Simulation summary

DFT-PBEsol gives ordered AlP0.25As0.5Sb0.25 (#25) (ε_biax = +3% in the (001) plane) a maximum first-shell bond length around phosphorus of 2.444 Å and an εzz (z normal to the (001) plane) of -3.228 %.
DFT-PBEsol gives ordered AlSb0.75P0.25 (#215) (uniaxially strained by +1% along [111]) a unit-cell parameter a of 6.000 Å, a D_calc of 3.877 g/cm^3, an average nearest-neighbor distance ⟨dNN⟩ of 2.521 Å, a shortest Al–neighbor distance in the first coordination shell of 2.441 Å, a maximum first-shell bond length around aluminum of 2.662 Å and a mean ε_trans of -0.220 %.
DFT-PBEsol gives AuAlOSe (#129) a DOS within ~0.2 eV of EF of 0.127 states/eV per atom.
DFT-PBEsol gives W3Mn3B4 (#38) (uniaxially strained by +1% along [001]) a net magnetization of 0.48 μ_B/atom.
HSE06@PBE gives wurtzite AlN (P63mc) (+0.75% uniaxial strain along [11-20]) a theoretical band gap of 5.48 eV. In the lab, unstrained AlN (adamantine, P63mc) shows a band gap of 6.2 eV (300 K).
SCAN gives orthorhombic copper germanium selenide (#44) a theoretical band gap of 0.00 eV. As measured, Cu2GeSe3 (Imm2) has a band gap of 0.78 eV (direct).
DFT (r2SCAN) gives Ca4SnPbO8 (P2/m) (-2% biaxial strain in the (100) plane) (remark: doubtful) a harmonic mean of the directional hole effective masses of 1.925 m0.
DFT (LDA) predicts that cubic zinc sulfide has a theoretical band gap of 2.36 eV. When it is measured, the band gap is 3.7 eV (zinc blende).
CHGNet 0.3.0 (machine-learned potential) predicts that cubic perovskite potassium tantalate has an average volume per atom of 13.1 Å^3/atom. In experiments on it, the volume is 12.69 Å³/atom (298 K, diffraction).
RPBE gives TiMo2ReS8 (#156) (ε_biax = +3% in the (0001) plane) (remark: doubtful) a DOS within ~0.4 eV of EF of 0.291 states/eV per atom.
HSEsol predicts that cubic SrTiO3 (Pm-3m) (-2.4% biaxial strain in the (110) plane) has a theoretical direct band gap of 3.376 eV. As measured, unstrained SrTiO3 (cubic perovskite, Pm-3m) has a smallest direct gap of 3.75 eV (Γ-Γ).
PET-OMat-S (machine-learned potential) predicts that GaBP2 (#156) (ε_biax = +0.5% in the (0001) plane) has a strain energy of 0.587 meV atom⁻¹ and a mean in-plane normal stress in the tension-positive convention of 1.128 GPa.